Calculated properties

| compound | space group | case | method | remark | result | experimental value |
|---|---|---|---|---|---|---|
| tetragonal CsCuZrN2 | P-4m2, tetragonal | - | PBEsol | - | volume 19 Å³/atom | - |
| trigonal Mg3Cd3S3Te2Se(10-10) slab | P31m, trigonal | 13.0-Å-thick slab | PBE | - | ionization potential (IP) 5.9 eV | - |
| Lu2Pd2In | P4/mbm | Cu substituting for Pd, 25% Cu | r2SCAN | - | density of states within about 0.4 eV of the Fermi energy 0.551 states/eV per atom | - |
| orthorhombic Ti2WMoSi4 | Pmm2, orthorhombic | Si-site Ge (next to 1 Mo, 6 Si, 4 Ti and 1 W), ε_biaxial = +1.5%, strain plane (001) in the ordered-cell basis, Ge doping level 25% | r2SCAN | - | density of states within about 0.4 eV of the Fermi energy 0.418 states/eV per atom | - |
| rhombohedral Si3C | R-3m, rhombohedral | neutral Si vacancy (next to 3 C), 32-atom supercell, Si-rich conditions | TPSS | doubtful: it includes the strain energy of another functional's geometry | ΔEf 3.3 eV | - |
| spinel ZnGa2O4 | Fd-3m | N substituting for O, 12.5% N | PBE | - | net magnetic moment of the simulation cell (spin only) 1 μ_B; maximum site-projected spin moment 0.407 μ_B | - |
| 2H-SiC | P63mc | (10-10) surface, 10.7 Å film, hydrogen-capped | HSE06@PBE | - | calculated minimum vertical band gap 4.022 eV | bulk SiC (cubic, F-43m): smallest direct gap = 6.0 eV (300 K) |
| t-HfO2(100) slab | - | 9.0-Å-thick slab | PBE | - | surface energy per unit area 1.4 J/m² | - |
| hexagonal ordered InSe0.5S0.5 | P63mc, hexagonal | nanosheet, 3 ML | PBE+D3(BJ) | - | average nearest-neighbor distance ⟨dNN⟩ 2.598 Å; separation of the outermost nuclei along the surface normal 21.79 Å; avg. interlayer spacing 8.254 Å | - |
| Ba2FeTaO6 | P4/mmm | - | PBEsol | - | maximum site-projected spin moment 3.770 μ_B | - |
| rhombohedral ordered Mg0.2Zn0.8O | R3m, rhombohedral | - | SevenNet-l3i5 (machine-learned potential) | - | compression modulus 130 GPa | - |
| In4GaAlSb6 | Pm | neutral Sb-on-In antisite (site 4 of 4), 24-atom cell | PBE | - | calculated E_LUMO − E_HOMO 0.000 eV | - |
| hexagonal NbMoN2 | P-6m2, hexagonal | neutral Mo vacancy, 36-atom host supercell | PBE | doubtful | density of states within about 0.4 eV of the Fermi energy 0.330 states/eV per atom | - |
| wurtzite CdSe(10-10) slab | P63mc, hexagonal | 11.2-Å-thick slab | PBE+D3(BJ) | - | E_vac − E_CBM 4.3 eV | CdSe (hexagonal, P63mc): electron affinity = 4.95 eV |
| Bi4S3Se3 | - | sheet | HSE06 | - | E_vac − E_CBM 4.2 eV | - |
| fluorite CdF2 | Fm-3m | (111) surface, 19.0 Å film | PBE | - | average nearest-neighbor distance ⟨dNN⟩ 2.374 Å; separation of the film's two opposite outermost atomic planes 17.43 Å; smallest interatomic separation 2.373 Å | - |
| cubic ordered Zr0.25Ti0.75N | Pm-3m, cubic | neutral Zr vacancy, 32-atom host supercell | PBEsol | - | mean outward displacement of first-shell atoms from the defect site -0.030 Å; largest displacement magnitude among host-lattice atoms 0.112 Å | - |
| orthorhombic PtSn4(001) slab | Ccce, orthorhombic | 9.6-Å-thick slab | PET-OMat-S (machine-learned potential) | - | surface energy per unit area 0.5 J/m² | - |
| MnP-type CrP(100) slab | - | 10.6-Å-thick slab | PBEsol | doubtful | density of states within about 0.2 eV of the Fermi energy 0.961 states/eV per atom | - |
| orthorhombic TiPtSi2(100) slab | Pmn21, orthorhombic | 8.0-Å-thick slab | PBEsol | - | work function Φ 4.5 eV | - |
| orthorhombic NbMo3S8 | Pmm2, orthorhombic | neutral Nb antisite on the Mo site (site 2 of 3), 24-atom host supercell | r2SCAN+D3(BJ) | - | mean outward displacement of first-shell atoms from the defect site 0.028 Å; largest displacement magnitude among host-lattice atoms 0.033 Å | - |
| cubic ordered Ta0.75Nb0.25C | Pm-3m, cubic | - | PBEsol | - | density of states within about 0.4 eV of the Fermi energy 0.317 states/eV per atom; mixing energy relative to TaC and NbC in the Fm-3m structure -2.524 meV atom⁻¹ | - |
| trigonal Mg2ZnO3 | P-3m1, trigonal | O-site F (next to 3 Mg and 3 Zn), +3% equibiaxial strain in (0001) ∥ cubic {111}, replacing 1 in every 12 | PBE | doubtful: it includes the strain energy of another functional's geometry | substitution energy E_sub 1.0 eV | - |
| trigonal Ga2Al2N3P | P3m1, trigonal | - | LDA | - | density of states within about 0.2 eV of the Fermi energy 0.063 states/eV per atom | - |
| LiF | Fm-3m | Ag substituting for Li, 1 in 16 | MACE-MPA-0 (machine-learned potential) | - | substitution energy E_sub 5.1 eV | - |
| 6H-ZnS | P63mc | (10-10) surface, 7.6 Å film | PBEsol | - | ionization potential (IP) 5.1 eV | ZnS (phase not stated): ionisation energy = 7.5 eV (photothreshold) |
| Pd | - | (001) thin film, roughly 10 Å in thickness, outermost Pd sites occupied by Pt | PBE | - | work function Φ 5.7 eV | - |
| orthorhombic MnFeB2(100) slab | Pmn21, orthorhombic | 5.9-Å-thick slab | PBEsol | - | magnetic moment per atom 0.8 μB per atom | - |
| tetragonal Y2ScInN4(100) slab | I-4m2, tetragonal | 7.2-Å-thick slab | PBE | - | calculated band-gap energy 1.1 eV | - |
| Al2In2PAs3 | Pmm2 | - | LDA | doubtful: it includes the strain energy of another functional's geometry | mixing energy relative to In4PAs3 and Al4PAs3 in the Pmm2 structure 8.767 meV atom⁻¹ | - |
| α-GeSe | - | nanosheet, 1-layer | PBEsol | - | ionization potential (IP) 4.6 eV | GeSe (orthorhombic (GeS-type, Pnma)): ionisation energy = 5.47 eV (photoemission) |
| orthorhombic Cs2PdPt2Se4(110) slab | Fmmm, orthorhombic | 11.4-Å-thick slab | r2SCAN | - | average nearest-neighbor distance ⟨dNN⟩ 2.696 Å; separation of the film's two opposite outermost atomic planes 9.496 Å; smallest interatomic separation 2.368 Å | - |